Q: What does r2SCAN give for Al2AsN (P-4m2)?
A: The calculated energy band gap is 0.00 eV.

Q: What does SevenNet-0 (machine-learned potential) give for Li2TaNbO6 (R-3) (-1% uniaxial strain along [1-100])?
A: The strain energy is 0.624 meV/atom and the uniaxial stress σ (positive in tension) is -1.819 GPa.

Task: estimate the PBEsol result for MoNi (R-3m).
Answer: ΔE_f 0.19 eV atom⁻¹

As measured, BaMnSb2 (I4/mmm) has a volume of 31.22 Å³/atom (diffraction).
Q: What does PBEsol give for BaMnSb2 (I4/mmm)?
A: The V/N is 28.8 Å³/atom.

Task: estimate the PBE0 result for InB3P4 (P-43m) (on the lattice of GaB3P4).
Answer: calculated energy band gap 1.16 eV

In the lab, BN (P63/mmc) shows a band gap of 6.0 eV (hexagonal (α-BN), approximate).
Task: estimate the GW (G0W0 from PBE) result for h-BN (P63/mmc).
Answer: calculated energy band gap 5.09 eV

Q: What does PBE give for Sn2GeSi (Pmm2)?
A: The lowest zone-centre optic mode frequency (negative when imaginary) is 55.22 1/cm.

Q: What does PBEsol give for Fe2CoPd (R-3m) (cell parameters taken from Fe2CoNi)?
A: The direction-averaged ρλ is 5.630 10⁻¹⁶ Ω m², the ρλ figure of merit for basal-plane transport is 4.887 10⁻¹⁶ Ω m² and the (ρλ)_c is 8.092 10⁻¹⁶ Ω m².

Task: estimate the PBEsol result for ScAlN2 (R-3m) (remark: without LO-TO splitting).
Answer: highest phonon wavenumber at q = 0 (without LO–TO splitting) 684 1/cm

Q: What does PBEsol give for InPtZn (Imma) (-2.4% uniaxial strain along [001])?
A: The V/N is 16.8 Å³/atom.

Q: What does PBEsol give for GaTa (Cmmm) (remark: without LO-TO splitting)?
A: The highest phonon wavenumber at q = 0 (without LO–TO splitting) is 244 1/cm.

Task: estimate the r2SCAN result for K2AgFeF6 (Fm-3m) ([111] axis strained uniaxially by +2%) (remark: not the ground state; doubtful).
Answer: harmonic mean of the directional hole effective masses 1.425 m₀

Task: estimate the PBEsol result for palladium silicide (P63/mmc) (under 3 GPa).
Answer: DOS near E_F (about ±0.2 eV) 0.449 states/eV per atom

Q: What does PET-MAD-S 1.6 (machine-learned potential) give for indium (I41/amd) (remark: without LO-TO splitting)?
A: The highest phonon wavenumber at q = 0 (without LO–TO splitting) is 123 1/cm.

Task: estimate the LDA result for Pd4AuAgSn4 (Pm).
Answer: DOS near E_F (about ±0.2 eV) 0.343 states/eV per atom

Q: What does PET-OMAD-S (machine-learned potential) give for Fe3NiP4 (Pm)?
A: The V/N is 11.2 Å³/atom.

Q: What does PBE+D3(BJ) give for Ti2S3Se (P3m1) (-0.8% biaxial strain in the (0001) plane)?
A: The DOS near E_F (about ±0.2 eV) is 0.253 states/eV per atom, the strain energy is 1.280 meV/atom and the mean in-plane normal stress in the tension-positive convention is -1.210 GPa.

Task: estimate the LDA result for L10 NiCu (P4/mmm) ((100) biaxial strain, ε = +1.5%) (remark: without LO-TO splitting).
Answer: highest phonon wavenumber at q = 0 (without LO–TO splitting) 285 1/cm

Task: estimate the PBEsol result for IGZO (R3m) ([0001] axis strained uniaxially by +1.5%).
Answer: V/N 11.8 Å³/atom

Q: What does PBEsol give for a 2D form of bismuth telluride?
A: The calculated lowest direct band-gap energy E_dir is 1.162 eV.

Task: estimate the rev-vdW-DF2 result for FeZnTe2 (P-4m2) ((001) biaxial strain, ε = +3.6%) (remark: doubtful).
Answer: DOS near E_F (about ±0.4 eV) 0.797 states/eV per atom

Task: estimate the PBEsol result for ZrSi5C4Ge2 (R3).
Answer: harmonic mean of the directional hole effective masses 0.446 m₀

Q: What does PBE give for hcp Pt (P63/mmc) (+4.5% biaxial strain in the (0001) plane)?
A: The average Fermi velocity is 2.643 10⁵ m/s and the mean in-plane normal stress in the tension-positive convention is 8.729 GPa.

Experimentally, unstrained NiFe (P4/mmm) has a volume of 11.49 Å³/atom (diffraction).
Task: estimate the PBE result for tetrataenite (NiFe) ((001) biaxial strain, ε = +0.5%).
Answer: V/N 11.4 Å³/atom